DFT results

At the DFT-PBEsol level, HgZnTe2 [R3m] (+2% biaxial strain in the (0001) plane) shows a mean atomic volume of 32 Å3/atom. At the MACE-MPA-0 (machine-learned potential) level, orthorhombic Al₂NiPt [#31] (+0.5% biaxial strain in the (100) plane) shows a mean atomic volume of 14 Å3/atom. According to SevenNet-l3i5 (machine-learned potential), monoclinic LiSbO₂ [#15] has a mean atomic volume of 13 Å3/atom. At the DFT-PBEsol level, HfTa3 [Cmmm] (+3% uniaxial strain along [001]) shows a mean atomic volume of 19 Å3/atom. At the DFT-PBE level, monoclinic ZrWS₄ [#5] shows a mean atomic volume of 30 Å3/atom. According to rev-vdW-DF2, Ge2BiSbTe5 [R3m] has a mean atomic volume of 31 Å3/atom. At the DFT-PBEsol level, orthorhombic Al₂Ga₄P₅As [#25] shows a mean atomic volume of 21 Å3/atom. According to PET-OMat-S (machine-learned potential), BaPd2As2 [C2/m] has a mean atomic volume of 22 Å3/atom. At the DFT (LDA) level, rhombohedral InB₄P₅ [#160] shows a mean atomic volume of 14 Å3/atom. According to SevenNet-0 (machine-learned potential), rhombohedral TiCs₄GeCl₁₂ [#166] (at 2 GPa) has a mean atomic volume of 28 Å3/atom. At the MACE-MPA-0 (machine-learned potential) level, MnS [Cmc21] (-1.5% uniaxial strain along [100]) shows a mean atomic volume of 23 Å3/atom. Measurements on unstrained MnS (F-43m) find a volume of 21.95 Å³/atom (diffraction). At the GFN1-xTB (tight binding) level, orthorhombic SnSi₅ [#44] (at 2 GPa) shows a mean atomic volume of 23 Å3/atom.